Q: What does r²SCAN give for a 2D slab of ScBiSe2Te?
A: The calculated energy gap is 1.8 eV.

Q: What does AM05 give for ZrTiO4 [F-43m]?
A: The calculated energy gap is 4.0 eV.
In experiments on ZrTiO4 (alloy, Pbcn), the band gap is 3.65 eV (diffuse reflectance at room temperature).

Q: What does GW (G0W0@PBE) give for tetragonal germanium dioxide (at 5 GPa)?
A: The calculated energy gap is 3.6 eV.
In experiments on GeO2 (rutile, P42/mnm) at ambient pressure, the band gap is 4.68 eV (10 K, optical absorption).

Q: What does SCAN give for YSc2N3 [P-3m1]?
A: The calculated energy gap is 0.4 eV.

Task: estimate the GGA-PBE result for ilmenite-type magnesium metastannate.
Answer: calculated energy gap 2.8 eV
As measured, MgSnO3 (phase not stated) has an optical gap of 3.38 eV (film, direct allowed, spray-deposited from 1:1 Mg:Sn solution, annealed at 500 C, Tauc plot).

Q: What does HSE give for Ge3SiO8 [P2/m]?
A: The calculated energy gap is 4.2 eV.

Task: estimate the PBE0@PBE result for Al4TeSeS2 [P3m1] (on the lattice of Ga4TeSeS2).
Answer: calculated energy gap 1.8 eV

Task: estimate the rev-vdW-DF2 result for B6N5P [R32] (at 1 GPa).
Answer: calculated energy gap 1.7 eV

Q: What does GGA-PBE give for Pt6Ge2Si [P-62m] (+1% uniaxial strain along [1-100])?
A: The calculated energy gap is 0.0 eV.

Task: estimate the r²SCAN result for a 2D slab of HfTiSSe3.
Answer: calculated energy gap 0.2 eV

Task: estimate the r²SCAN result for TaNbN [P31m].
Answer: calculated energy gap 0.0 eV

Task: estimate the PBEsol0 result for TaSbO5 [Pm].
Answer: calculated energy gap 3.3 eV

Task: estimate the GGA-PBEsol result for VMoB4 [Pmmm] (on the lattice of NbMoB4).
Answer: calculated energy gap 0.0 eV

Task: estimate the GGA-PBE result for In2GaSb3 [I-4m2] (+3% biaxial strain in the (001) plane, other dimensions held).
Answer: calculated energy gap 0.0 eV

Q: What does WC give for calcium titanate (CaTiO3) [R3m]?
A: The calculated energy gap is 2.3 eV.
In the lab, CaTiO3 (Pnma) shows a band gap of 3.4 eV (ceramic, approximate).

Task: estimate the HSE result for Al4PAs3 [Amm2] (-2.4% biaxial strain in the (001) plane).
Answer: calculated energy gap 1.8 eV

Task: estimate the PBE0@PBE result for Li2TaNbO6 [C2] (+3% uniaxial strain along [001], other dimensions held).
Answer: calculated energy gap 6.6 eV

Task: estimate the PBE+D3 result for MgZn2O3 [Cm] (+2.4% biaxial strain in the (100) plane, other dimensions held).
Answer: calculated energy gap 1.5 eV
Experimentally, MgZn2O3 (alloy, P63mc) has a band gap of 3.99 eV (film, optical transmission).

Task: estimate the rev-vdW-DF2 result for GeBi4Te7 [P-3m1].
Answer: calculated energy gap 0.4 eV
As measured, it has a band gap of 0.21 eV (electrical resistivity).

Task: estimate the GGA-PBE result for BaCO3 [R32].
Answer: calculated energy gap 4.2 eV

Q: What does DFT-LDA give for SbAlPAs [R3m]?
A: The calculated energy gap is 0.0 eV.

Task: estimate the DFT-LDA result for TiTaAlC [P-3m1].
Answer: calculated energy gap 0.0 eV

Q: What does PBE0 give for TiSiO4 [P2] (+0.75% uniaxial strain along [010])?
A: The calculated energy gap is 6.5 eV.

Task: estimate the HSE result for Cu2GaScO4 [P-3m1] (on the lattice of Cu2GaAlO4).
Answer: calculated energy gap 3.1 eV

Task: estimate the DFT-LDA result for a 2D slab of Bi3AsSeSTe4.
Answer: calculated energy gap 0.7 eV

Q: What does HSE give for a 2D slab of molybdenum ditelluride (MoTe2) (+1% biaxial strain in its plane)?
A: The calculated energy gap is 1.6 eV.

Task: estimate the RPBE result for SrCdPCl [Pmm2] (remark: doubtful: so small a gap may close between the k-points).
Answer: calculated energy gap 0.0 eV

Q: What does GGA-PBEsol give for AgBi2 [P6/mmm]?
A: The calculated energy gap is 0.0 eV.
Experimentally, AgBi2 (phase not stated) has a band gap of 0 eV (a metal, no gap).

Task: estimate the vdW-DF-C09 result for WMoS2Se2 [P3m1] (-0.75% biaxial strain in the (0001) plane).
Answer: calculated energy gap 0.6 eV
Experimentally, WMoS2Se2 (alloy, P63/mmc) has an optical gap of 1.74 eV (nanostructure, UV-Vis absorbance).

Task: estimate the r²SCAN result for wurtzite beryllium telluride [P63mc].
Answer: calculated energy gap 2.6 eV
Measurements on BeTe (zinc blende, F-43m) find a band gap of 2.8 eV (300 K, indirect, optical reflection).

Task: estimate the GGA-PBE result for a sheet of MoS2.
Answer: calculated energy gap 1.7 eV

Task: estimate the GGA-PBEsol result for TiSi3O8 [P-6m2] (P-6m2 order with 30% unlike pairs).
Answer: calculated energy gap 4.0 eV